Computed values

crystal & symmetry & case & theory & remark & calculated E_gap [eV] & measured \\
\hline
K3AlGa2O6 & C2/m & - & HSE06 & - & 5.34 & - \\
tetragonal Sr2K2NiO2Se2 & No. 139 & - & PBEsol+U & - & 0.52 & - \\
orthorhombic VSi2 (vanadium disilicide) & No. 70 & under biaxial strain of -1.5% in the (100) plane & AM05 & - & 0.00 & unstrained VSi2 (P6222): band gap = 0 eV (a metal, no gap) \\
orthorhombic BiNO2F6 & No. 65 & at 6 GPa & HSEsol & - & 5.14 & - \\
rhombohedral CaZrN2 & No. 166 & at 4.5 GPa & r²SCAN+rVV10 & - & 0.76 & - \\
CsKBrI & R3m & +2% uniaxial strain along [0001], other dimensions held & DD-r²SCANH & - & 6.49 & - \\
SrAuZn2Si & Fmm2 & - & HSE12+SOC & - & 0.00 & - \\
monoclinic RbTlCuAuI4 & No. 5 & -1% strain applied along the [100] axis & HSE06 & doubtful: the k-points may have missed a band edge, or a crossing of bands & 3.76 & - \\
KCu3O2 & P-3m1 & on the lattice of RbCu3O2 & AM05 & - & 1.30 & - \\
bcc elemental tantalum & - & +1% strain applied along the [001] axis & HSE06 & - & 0.00 & unstrained Ta (Im-3m): band gap = 0 eV (a metal, no gap) \\
orthorhombic PdSb2 (palladium diantimonide) & No. 58 & +2.4% strain applied along the [010] axis & PBEsol & - & 0.00 & unstrained PdSb2 (Pa-3): band gap = 0 eV (a metal, no gap) \\
EuOF & R-3m & - & HISS & doubtful & 4.84 & - \\
tetragonal Be2SnGeP4 & No. 82 & under biaxial strain of -0.5% in the (001) plane & HSE06 & - & 1.59 & - \\
Fe2BiSbO8 & Immm & +2.4% uniaxial strain along [100], other dimensions held & HSE06 & doubtful: the k-points may have missed a band edge, or a crossing of bands & 1.96 & - \\
Ta3Co2Rh3 & Cmmm & - & r²SCAN+rVV10 & - & 0.00 & - \\
tetragonal YNbO4 & I41/a & - & HSE06 & - & 5.46 & YNbO4 (C2/c): optical gap = 4.4 eV (at an unstated temperature, from Tauc plots of transmittance, on a single crystal) \\
monoclinic AgBi3O6 & No. 10 & with the lattice vectors of CuBi3O6 & DSH & - & 2.13 & - \\
cubic K2NaSb & No. 216 & - & WC & - & 0.82 & - \\
Cu3Nb2O8 & P-1 & - & PBEsol+DMFT & not the ground state & 2.52 & Cu3Nb2O8 (P-1): band gap = 2.5 eV (film, 145 nm, 295 K, UV-vis absorption edge) \\
rhombohedral KRb2Cu3P2 & No. 166 & - & PBEsol & - & 1.31 & - \\
rhombohedral Ag4CaBi2 & No. 166 & - & HSE06 & - & 0.00 & - \\
CsSnH & Ama2 & - & r²SCAN0 & - & 1.87 & - \\
tetragonal WRu3Al2 & No. 123 & under biaxial strain of -1% in the (100) plane & r²SCAN+SOC & - & 0.00 & - \\
CdBe3S3Se & Pmm2 & -1.5% uniaxial strain along [100] & PBEsol & - & 2.41 & - \\